| Formula | Space group | System | expt. | Method | Result |
|---|---|---|---|---|---|
| AgGaTe2 | R3m | (11-20) surface, 11.1 Å film | bulk AgGaTe2 (I-42d): band gap = 1.32 eV | HISS+SOC | computed smallest direct gap 0.998 eV |
| alpha′-Ag₃In | - | In-site Li, on 1 of 8 sublattice sites | - | HISS | density of states within about 0.4 eV of the Fermi level 0.237 states/eV per atom |